First-principles data

Compound	Space group	Case	Method	Result	expt.
orthorhombic Pb$_2$MgGeS$_4$	Pmm2	-	TASK	theoretical smallest direct gap 0.809 eV	-
tetragonal ordered Sn$_{0.625}$Ge$_{0.375}$O	P4mm	(001) in-plane biaxial strain of -1.2%	HSE06@PBE	theoretical smallest direct gap 2.139 eV	-
rhombohedral Pb$_4$Sn$_3$Se$_2$Te$_5$	R3m	(0001) in-plane biaxial strain of -2.25%	HSE06	theoretical smallest direct gap 0.628 eV	-
Mg3Cd2ZnO6	P3m1	-	HSE06	theoretical smallest direct gap 1.510 eV; hole mass (harmonic mean over directions) 1.058 m_e	-
InAl3PSb3	R3m	-	PBE0	theoretical smallest direct gap 1.541 eV	-
trigonal CdBe$_7$S$_5$Se$_3$	P3m1	-	DD-r²SCANH	theoretical smallest direct gap 3.428 eV; median energy of the optical transitions 8.489 eV	-
WSSe	-	ultrathin sheet	HSE06@PBE	theoretical smallest direct gap 2.177 eV	-
monoclinic titanium diselenide	C2/m	-	HLE17	theoretical smallest direct gap 0.451 eV	TiSe2 (P-3c1): band gap 0.11 eV (film, 2 layers, 10 K, ARPES)
rhombohedral LaH$_2$Br	R$\bar{3}$m	in the LaH$_2$I lattice	DD-r²SCANH	theoretical smallest direct gap 4.351 eV	-
triclinic C$_8$H$_{10}$ClNO	P$\bar{1}$	-	evGW@r²SCAN	theoretical smallest direct gap 6.245 eV	-
Tl4CdHgSi2Se8	P-42m	on the lattice of Tl4CdHgSi2Te8	MVS	theoretical smallest direct gap 1.577 eV	-
monoclinic InAsS$_2$	C2/m	-	TPSS	theoretical smallest direct gap 1.168 eV	-